We ran DFT-LDA on the indium scandium nitride In<sub>5</sub>ScN<sub>6</sub> [P31m, No. 157] and found that its volume is 14.8 Å³/atom.
We ran PET-OMAD-S (machine-learned potential) on KNbH3 [Pm-3m] (+2% biaxial strain in the (111) plane, other dimensions held) (remark: without LO-TO splitting) and found that its highest zone-center phonon frequency is 1255 cm-1.
When Ni<sub>2</sub>AuSn intermetallic [P4<sub>2</sub>/mmc, No. 131] is calculated with DFT (PBE), the bulk modulus is 143 GPa.
When the scandium aluminum nitride ScAl<sub>2</sub>N<sub>3</sub> [P3m1, No. 156] (ε<sub>biax</sub> = +2% in the (0001) plane) is calculated with DFT (PBEsol), the lattice constant a is 3.257 Å, the lattice constant c is 7.874 Å, the density is 3.236 g/cm³, the mean distance to the nearest neighbour is 1.933 Å, the shortest distance from N to its first shell of neighbours is 1.894 Å and the longest distance from N to its first shell of neighbours is 2.128 Å.
When ordered Hf<sub>0.5</sub>Zr<sub>0.5</sub>GeO<sub>4</sub> [I-4, No. 82] (-1.5% [110] uniaxial strain) is calculated with DFT (PBE), the volume is 10.6 Å³/atom.
When TaSiC<sub>2</sub> [P-4m2, No. 115] is calculated with PET-OMat-S (machine-learned potential), the elastic constant C44 is 48.67 GPa.
When Y<sub>3</sub>LuSi<sub>6</sub>N<sub>8</sub>O<sub>6</sub> [Cm, No. 8] is calculated with DFT (PBEsol), the mean distance from the Lu site to its 9 nearest neighbours is 2.509 Å.
When ordered PbZr<sub>0.5</sub>Ti<sub>0.5</sub>O<sub>3</sub> [P4mm, No. 99] is calculated with DFT-LDA (remark: doubtful: it includes the strain energy of another functional's geometry), the formation energy is -2.71 eV/atom.
When W3MoS4Se4 [Pm] (-0.75% uniaxial strain along [010]) is calculated with PBE+D3(BJ) (remark: doubtful), the mean electron effective mass is 0.61 m_e.
When the magnesium gallium arsenide MgGa<sub>2</sub>As<sub>2</sub> [Cmmm, No. 65] is calculated with DFT (PBEsol) (remark: doubtful: it includes the strain energy of another functional's geometry), the formation energy is 0.11 eV/atom.
When the strontium cerium oxide SrCeO<sub>3</sub> [P3m1, No. 156] is calculated with PBEsol+U, the theoretical band gap is 2.31 eV.
We ran PET-MAD-S 1.6 (machine-learned potential) on Rb<sub>2</sub>Cs<sub>2</sub>PBr [R-3m, No. 166] (same cell size and shape as Rb<sub>2</sub>Cs<sub>2</sub>PCl) and found that its elastic constant C44 is 5.04 GPa, its Poisson's ratio (Hill average) is 0.332, its longitudinal speed of sound in a polycrystal is 2.426 km/s, its transverse speed of sound in a polycrystal is 1.216 km/s and its elastic Debye temperature is 113.5 K.
When the bismuth iron aluminum oxide Bi<sub>2</sub>FeAlO<sub>6</sub> [R3, No. 146] (ε<sub>biax</sub> = +0.75% in the (0001) plane) is calculated with DFT (PBE), the strain normal to the (0001) plane is -0.370 %.
We ran TPSS on HfMoN2F2 [P-4m2] and found that its formation energy is -1.53 eV/atom.
When a sheet of WSSe is calculated with hybrid DFT (HSE06) (remark: doubtful), the electron affinity is 3.06 eV.
We ran MACE-MPA-0 (machine-learned potential) on CaLa<sub>3</sub>As<sub>3</sub>S [P-6m2, No. 187] and found that its volume is 32.9 Å³/atom.
When the scandium oxide Sc<sub>2</sub>O<sub>3</sub> [R3m, No. 160] (+2.4% [11-20] uniaxial strain) is calculated with GW (G0W0 from PBE), the theoretical band gap is 4.87 eV. Measurements on unstrained Sc2O3 (Ia-3) find a band gap of 6.3 eV.
When SbSi2TaO8 [I-4m2] is calculated with DFT (PBE), the mean electron effective mass is 1.10 m_e.
We ran DFT (PBEsol) on the hafnium molybdenum nitride HfMoN<sub>2</sub> [P-6m2, No. 187] (ε<sub>biax</sub> = +1% in the (0001) plane) and found that its lowest optical phonon at the zone centre (negative if imaginary) is 79.94 cm⁻¹.
When ordered Sc<sub>0.75</sub>Al<sub>0.25</sub>N [Cm, No. 8] is calculated with DFT (PBEsol) (remark: doubtful: it relaxed to a cell whose proportions differ from the given one's by over 8%), the theoretical smallest direct gap is 1.781 eV.
When ordered AlAs<sub>0.5</sub>Sb<sub>0.5</sub> [P-4m2, No. 115] is calculated with PET-MAD-S 1.6 (machine-learned potential), the lowest optical phonon at the zone centre (negative if imaginary) is 83.55 cm⁻¹.
We ran DFT (PBE) on the cobalt ruthenium silicide CoRu<sub>2</sub>Si<sub>6</sub> [P-3m1, No. 164] and found that its formation energy is -0.27 eV/atom.
When HfNb<sub>7</sub>C<sub>2</sub>N<sub>6</sub> [Pmm2, No. 25] is calculated with DFT (r2SCAN), the longest distance from Nb to its first shell of neighbours is 2.327 Å.
We ran r2SCAN+D3(BJ) on Se [Pbam] and found that its density is 5.345 g/cm³, its mean distance to the nearest neighbour is 2.332 Å, its lattice constant a is 4.400 Å, its lattice constant b is 7.998 Å, its lattice constant c is 2.789 Å and its shortest distance from Se to another atom is 2.332 Å. Experimentally, Se (phase not stated) has a density of 4.8 g/cm³ (given as specific gravity).